PET-MAD-S 1.6 (machine-learned potential) gives MoP (molybdenum phosphide) (I41md) a formation energy from the elements of -0.66 eV/atom.

DFT-PBEsol predicts that IrPdNi2Si4 (Pm) has a volumetric mass density of 8.374 g cm⁻³, a mean nearest-neighbour distance of 2.318 Å, a unit-cell parameter a of 5.371 Å, a unit cell dimension b of 3.321 Å, a c-axis length of 5.874 Å and a conventional unit-cell parameter β of 90.25 degrees.

DFT-PBE gives Mg2PCl (R3m) ((0001) biaxial strain, ε = +2.4%) a calculated E_gap of 0.30 eV.

DFT-PBE gives cubic Cs2NaFeF6 (Fm-3m) (remark: without LO-TO splitting) a highest Γ-point phonon frequency of 453 cm^-1.

DFT-r2SCAN predicts that FeCoSi4 (R-3m) has a V/N of 12.6 Å³ per atom.

DFT-PBE predicts that CsCl-type ScAl ((001) biaxial strain, ε = -2.4%) (remark: doubtful: differences from other cells or methods may come from unequal k-meshes, smearings or other settings; without LO-TO splitting) has a highest Γ-point phonon frequency of 282 cm^-1.

DFT-PBEsol gives Ru4Co (R-3m) ((0001) biaxial strain, ε = +2.4%) a density of states within about 0.2 eV of the Fermi energy of 1.360 states/eV per atom, a spin polarization ratio near the Fermi energy of -8.46 % and a highest spin moment of any atom of 1.520 μB.

rev-vdW-DF2 predicts that Sn2Ge2SeSTe2 (Pm) ((001) biaxial strain, ε = +3%) has a distance from Sn to its farthest first-shell neighbor of 2.948 Å and a (001) out-of-plane strain of -3.181 %.

DFT-PBE predicts that GeZn5O6 (P3m1) has a hole eff. mass (directional harmonic avg.) of 2.996 mₑ.

When BaAl2Te4 (P4/nbm) is measured, the volume is 34.77 Å³/atom (diffraction). SCAN predicts that BaAl2Te4 (I422) has a V/N of 35.8 Å³ per atom.

DFT-PBEsol gives Fe2RuCd (Fm-3m) a density of states within about 0.2 eV of the Fermi energy of 1.279 states/eV per atom, a mean Fermi velocity ⟨vF⟩ of 1.873 10⁵ m/s, a spin polarization ratio near the Fermi energy of -57.88 % and a highest spin moment of any atom of 2.734 μB.

PET-OMat-S (machine-learned potential) predicts that a 2D sheet of TaTe2 (tantalum ditelluride) has a softest optical mode frequency at q = 0 (negative if unstable) of 95.10 cm^-1.

DFT-PBE predicts that GeBi2Se2Te2 (Imm2) has a formation energy from the elements of -0.14 eV/atom.

DFT-PBE predicts that tetragonal bilayer strontium ruthenate (-2% strain applied along the [100] axis) has a net magnetization of 0.31 μB per atom.

DFT-PBE gives Ba2TiSnO6 (P4/mmm) (keeping the Sr2TiSnO6 lattice) an elastic tensor component C33 of 349.1 GPa and an elastic tensor component C44 of 115.6 GPa.

MEAM (force field) gives NiFe (C2/m) (-1.5% strain applied along the [010] axis) a strain-induced change in total energy of 2.014 meV per atom and an applied uniaxial stress (σ > 0 for tension) of -3.825 GPa.

DFT-PBEsol predicts that Co2Pd (Immm) ((001) biaxial strain, ε = +3%) has a distance from Pd to its farthest first-shell neighbor of 2.667 Å and a (001) out-of-plane strain of -2.681 %.

DFT-r2SCAN gives Ti6GaPb (P-6m2) (+1% strain applied along the [11-20] axis) (remark: doubtful) a density of states within about 0.2 eV of the Fermi energy of 0.731 states/eV per atom.

DFT-PBE predicts that CaCd2As2 (P-3m1) ((0001) biaxial strain, ε = -0.5%) has a calculated E_gap of 0.22 eV.

PET-OMat-S (machine-learned potential) gives Sr2AgAuP2 (P-6m2) a modulus of rigidity (Hill average) of 34.52 GPa, a polycrystalline Young's modulus (Hill) of 86.98 GPa, an elastic tensor component C11 of 132.5 GPa, an elastic tensor component C12 of 50.22 GPa, an elastic tensor component C13 of 30.85 GPa and an elastic tensor component C33 of 79.11 GPa.

As measured, V3Ga (Pm-3n) has a = 4.818 Å and a density of 6.6 g/cm³ (A15 (Cr3Si type)). DFT-PBEsol gives A15 V3Ga (Pm-3n) a unit-cell parameter a of 4.723 Å, a volumetric mass density of 7.018 g cm⁻³, a mean nearest-neighbour distance of 2.431 Å, a distance from gallium to the closest atom in its first coordination shell of 2.640 Å and a distance from Ga to its farthest first-shell neighbor of 2.640 Å.

DFT-PBEsol gives Ti2Si3C5 (P3m1) a modulus of rigidity (Hill average) of 89.87 GPa, a polycrystalline Young's modulus (Hill) of 234.0 GPa, an elastic tensor component C11 of 366.1 GPa, an elastic tensor component C12 of 110.1 GPa and an elastic tensor component C13 of 115.6 GPa.

SCAN gives VGe2Sb (R3m) a density of states within about 0.2 eV of the Fermi energy of 0.710 states/eV per atom and a mean Fermi velocity ⟨vF⟩ of 2.659 10⁵ m/s.

rigid-ion Morse (force field) predicts that Zn2SnGeO6 (C2/m) (+2% uniaxial strain along [001], other dimensions held) has a strain-induced change in total energy of 3.828 meV per atom and an applied uniaxial stress (σ > 0 for tension) of 5.192 GPa.